Computed values

Experimentally, MgZn3O4 (alloy, P63mc) has a band gap of 3.83 eV (film, optical absorption).
Q: What does HSE give for MgZn3O4 (magnesium zinc oxide) [P-43m] (uniaxial strain ∥ [001]: -4.5%, transverse dimensions constant)?
A: The computed direct gap Eg,dir is 3.110 eV.

Q: What does HSE give for KLi2P (potassium lithium phosphide) [R3m]?
A: The computed direct gap Eg,dir is 1.086 eV.

Task: estimate the r2SCAN0 result for MgSnF6 [Fm-3m].
Answer: computed direct gap Eg,dir 8.967 eV

Q: What does DSH give for BaCN2 [R-3m]?
A: The computed direct gap Eg,dir is 6.464 eV.

In the lab, BiNbO4 (P-1) shows an optical gap of 3.36 eV (at an unstated temperature, by diffuse reflectance, on a polycrystal).
Q: What does DD-r2SCANH give for BiNbO4 (bismuth niobium oxide) [Cmc2_1]?
A: The computed direct gap Eg,dir is 4.346 eV.

Task: estimate the r2SCAN+D4+SOC result for InGa3Al2As6 (indium gallium aluminum arsenide) [Pmm2].
Answer: computed direct gap Eg,dir 0.961 eV

Q: What does HISS give for InGa2BAs4 [R3m] ((0001)-plane biaxial strain: -0.8%) (remark: doubtful)?
A: The computed direct gap Eg,dir is 0.442 eV.

Task: estimate the SCAN+rVV10 result for Mg2Pb3S5 (magnesium lead sulfide) [R-3m] (ε_[1-100] = -2%, uniaxial).
Answer: computed direct gap Eg,dir 1.259 eV

Q: What does optPBE-vdW give for Cu3Sc3SiSe8 [P-4]?
A: The computed direct gap Eg,dir is 1.297 eV.

Task: estimate the r²SCAN result for Ag2InAlTe4 (silver indium aluminum telluride) [I-4].
Answer: computed direct gap Eg,dir 1.071 eV

Q: What does r2SCAN50 give for Na6AgAuO2 (sodium silver gold oxide) [P-6m2]?
A: The computed direct gap Eg,dir is 3.736 eV.

Q: What does r²SCAN give for CsLiCl2 (cesium lithium chloride) [P4/nmm]?
A: The computed direct gap Eg,dir is 6.129 eV.

Task: estimate the HSE result for PbF4 (lead fluoride) [Fdd2] (same cell size and shape as ZrF4).
Answer: computed direct gap Eg,dir 3.647 eV

Task: estimate the GGA-PBEsol result for Sr4Sn2TeSe5 [C2/m] (same cell size and shape as Ca4Sn2TeSe5).
Answer: computed direct gap Eg,dir 1.052 eV

Task: estimate the HSE result for Sc4GaAs5 (scandium gallium arsenide) [Imm2].
Answer: computed direct gap Eg,dir 2.064 eV

Experiment gives unstrained BeTe (F-43m) a smallest direct gap of 4.1 eV (298 K).
Q: What does N12-SX give for B3 BeTe (ε_[001] = -0.75%, uniaxial)?
A: The computed direct gap Eg,dir is 4.377 eV.